Calculated properties

compound, symmetry, system, measured, method, remark, result
SnSi2, P3m1, -, -, DFT-PBEsol, -, volume 25 Å³ per atom
MgGaAlO4, Imma, +3% (001) biaxial strain, -, AM05, -, electron effective mass 0.31 electron masses
TiTaSi2, P4/mmm, -, -, DFT-r2SCAN, -, formation energy -0.3 eV per atom
TaWC2, P3m1, -, -, DFT-r2SCAN, -, volume 13 Å³ per atom
AuAg3In, R3m, +3% (0001) biaxial strain, -, DFT-PBEsol, doubtful, energy relative to the unstrained cell 14.04 meV/atom
Ba3Pb3Ta4S16, C2/m, -, -, TPSS, doubtful: it includes the strain energy of another functional's geometry, formation energy -1.1 eV per atom
Sr2TiRuO6, P4/mmm, +3% uniaxial strain parallel to [100], -, DFT (LDA), -, density of states within about 0.2 eV of the Fermi level 0.362 states/eV per atom
Ni2SiO4, Fd-3m, without spin polarization, -, PBEsol+U, doubtful: it includes the strain energy of another functional's geometry, energy relative to the ferromagnetic start 3127 meV per Ni atom
LaTaO4, P-4m2, using the LuTaO4 cell parameters, "unstrained LaTaO4 (P21/c): highest zone-centre phonon = 832 cm⁻¹ (polycrystal, 97.5% dense, infrared reflectivity fit)", DFT-PBEsol, without LO-TO splitting, highest zone-center phonon 757 cm⁻¹
KLiTa2O6, Pmm2, -, -, GW (G0W0 from PBE), -, theoretical smallest direct gap 3.669 eV
Ta3As5, Pmmm, under an applied pressure of 8 GPa, -, DFT-r2SCAN, -, lattice constant a 3.215 Å; lattice constant b 4.406 Å; lattice constant c 9.172 Å; density 11.72 g/cm³; mean distance to the nearest neighbour 2.688 Å; shortest distance from Ta to its first shell of neighbours 2.615 Å
cubic In2Ge2O7, -, -1% (001) biaxial strain, -, DFT (LDA), doubtful, hole mass (harmonic mean over directions) 1.715 m_e
Mo4FeCoB4, P4/m, -1% (110) biaxial strain, -, DFT-PBE, -, magnetic moment 0.2 μB per atom
Fe, I4/mmm, -3.6% (110) biaxial strain, -, PET-OMat-S (machine-learned potential), doubtful: it relaxed to a cell whose proportions differ from the given one's by over 8%, "highest zone-centre vibration of the computed cell 304.1 cm⁻¹; energy relative to the unstrained cell 25.32 meV/atom; mean in-plane stress, positive in tension -13.03 GPa"
K3W4O12, Im-3m, at 16 GPa, -, DFT-PBEsol, -, lattice constant a 7.615 Å; density 7.856 g/cm³; mean distance to the nearest neighbour 2.027 Å; shortest distance from O to its first shell of neighbours 1.904 Å; longest distance from O to its first shell of neighbours 1.904 Å; change in volume -5.952 %
H3OCl, -, 2D form, -, DFT-PBE, -, electron affinity 2.1 eV
TiSi, Cmmm, under an applied pressure of 5 GPa, -, DFT-r2SCAN, -, density of states within about 0.2 eV of the Fermi level 0.490 states/eV per atom
Sc3Y2Al3N8, Cm, -2.4% (010) biaxial strain, -, DFT-r2SCAN, -, "hole mass (harmonic mean over directions) 0.567 m_e; energy relative to the unstrained cell 15.62 meV/atom; mean in-plane stress, positive in tension -9.430 GPa"
TiMoN2, R-3m, -, -, PET-OMAD-S (machine-learned potential), -, shear modulus (Hill average) 117.7 GPa; Young's modulus (Hill average) 311.8 GPa; elastic constant C11 440.7 GPa; elastic constant C12 200.9 GPa; elastic constant C13 249.8 GPa; elastic constant C33 381.4 GPa
La2RuFeSi2, P-4m2, -, -, PET-OMat-S (machine-learned potential), -, volume 21 Å³ per atom
Ga5AlN6, Cm, -, -, revPBE+D3(BJ), -, electron effective mass 0.19 electron masses
V3GeSe8, -, "2D form, +1.2% in-plane biaxial strain", -, DFT-PBE, -, mean distance to the nearest neighbour 2.515 Å; height between the outermost atoms 3.027 Å; shortest distance from Se to its first shell of neighbours 2.501 Å; longest distance from Se to its first shell of neighbours 2.603 Å
SnSiO4, Cmmm, -, -, vdW-DF, -, formation energy -2.1 eV per atom
BaGe, Cmcm, "+2% strain along the [100] axis, no transverse cell relaxation", -, DFT-PBE, -, "density of states within about 0.2 eV of the Fermi level 0.333 states/eV per atom; mean Fermi velocity 3.592 10⁵ m/s; energy relative to the unstrained cell 2.417 meV/atom; uniaxial stress, positive in tension 1.226 GPa"